DFT results

ZrSnSe4 [P2/m, no. 10], substitutional Bi impurity at the Se site (next to 2 Sn and 1 Zr), substituted fraction x = 1/16
functional: MACE-MPA-0 (machine-learned potential)
remark: doubtful: it includes the strain energy of another functional's geometry
substitutional energy: 1.01 eV

Na2AuSn [F-43m, no. 216], neutral O interstitial, 32-atom supercell, referenced to the pure elements
functional: WC
remark: doubtful: it includes the strain energy of another functional's geometry
formation enthalpy: -1.59 eV

ordered W0.5Mo0.5Te2, isolated sheet
functional: WC
WF: 4.43 eV

Zn3SO2(110) surface [Cmc21, no. 36], slab thickness = 5.1 Å
functional: MACE-MPA-0 (machine-learned potential)
surface energy per unit area: 0.52 J/m^2

TiMo(100) surface [Cmmm, no. 65], slab thickness = 7.9 Å
functional: LDA
electronic density of states near the Fermi level (within about 0.2 eV): 1.163 states/eV per atom

NiSi, (001) surface slab, ≈8 Å thick, Si → Al substitution at the outermost Si sites
functional: PBEsol
remark: doubtful
electronic density of states near the Fermi level (within about 0.2 eV): 0.350 states/eV per atom

rhombohedral Al4C3 [R-3m], (11-20) surface, 8.3 Å film
functional: PBE+D3(BJ)
EA: 3.76 eV

NbNi2In(110) surface [P4/mmm, no. 123], slab thickness = 4.4 Å
functional: PBEsol
mean nearest-neighbour distance: 2.465 Å
slab thickness d between the centres of the outermost atoms: 2.584 Å
shortest interatomic distance: 2.366 Å

NbWS2Se2 [P3m1, no. 156]
functional: rSCAN
remark: doubtful
electronic density of states near the Fermi level (within about 0.4 eV): 0.371 states/eV per atom

bcc Mo(001) surface, slab thickness = 7.9 Å
functional: PBE
WF: 3.94 eV
experiment: work function = 4.4 eV (single crystal, (001) face)

HfZrTi2O8 [Pm, no. 6], neutral Zr-on-Ti antisite defect (site 1 of 2), 24-site supercell
functional: PBEsol
calculated largest energy gap near the Fermi level: 3.226 eV
calculated energy gap between occupied and unoccupied states: 3.226 eV

Si2GeN4 [P21/m], O substituting for N (site 3 of 4), 1 in 16
functional: PBE+D3(BJ)
remark: doubtful: it includes the strain energy of another functional's geometry
substitutional energy: 0.08 eV

BAs [P3m1, no. 156], isolated sheet, 2L
functional: GLLB-SC
remark: doubtful
hole effective mass mh* harmonically averaged over directions: 0.337 m_0

Au2P3 [C2/m]
functional: r2SCAN
lattice parameter a: 5.887 Å
length of lattice vector b: 14.44 Å
c: 4.730 Å
experiment: a = 5.863, b = 14.439, c = 4.674 Å (X-ray diffraction, on the paper's own axes)

scheelite-type AgReO4(001) surface, slab thickness = 14.5 Å
functional: BLYP
EA: 4.95 eV

Ni3PtSi4 [Pm, no. 6], neutral C interstitial, 32-site supercell
functional: r2SCAN
electronic density of states near the Fermi level (within about 0.4 eV): 0.289 states/eV per atom